First-principles data

According to MS2, OS3Tl2Y2 (No. 6) (constrained to the K2Y2S3O lattice) has a calculated minimum direct band gap of 2.149 eV.
According to PBEsol, MgNa2Sn (No. 194) has a formation energy of -0.22 eV/atom.
At the LDA level, Ruddlesden-Popper Ba2PbO4 (I4/mmm) (remark: doubtful: it includes the strain energy of another functional's geometry) shows a formation energy of -2.39 eV/atom.
According to PBEsol, ThZr2O6 (C2/m) has a formation energy of -3.59 eV/atom.
At the PET-OMat-S+D3(BJ) (machine-learned potential) level, Cl8HfV (No. 3) (remark: without LO-TO splitting) shows a highest Γ-point phonon frequency of 421 cm-1.
According to PBE+U, MnO12Sn3Sr4 (No. 123) has a highest spin moment of any atom of 3.480 μB.
According to r2SCAN+SOC, Hf2Mo5N7 (C2/m) has a density of states within about 0.4 eV of the Fermi energy of 0.456 states/eV per atom.
According to LDA, Se2Ta (No. 194) (constrained to the TaS2 lattice) has a density of states within about 0.2 eV of the Fermi energy of 0.645 states/eV per atom.
At the PBE0 level, orthorhombic InS (biaxial ε∥ = -2.25%, (001) plane) shows a calculated Eg of 2.33 eV. Experiment gives unstrained InS (orthorhombic, Pnnm) a band gap of 1.9 eV.
According to HSE06@PBE, BeZnSTe (Cm) (-0.8% biaxial strain in the (001) plane) has a calculated minimum direct band gap of 2.611 eV.
At the LDA level, CaMg2Sb2 (No. 164) shows a mean atomic volume of 27.0 Å3/atom. In experiments on it, the volume is 28.51 Å³/atom (diffraction).
At the PBEsol level, HfO4V (No. 119) shows a magnetic moment of 0.17 μB/atom.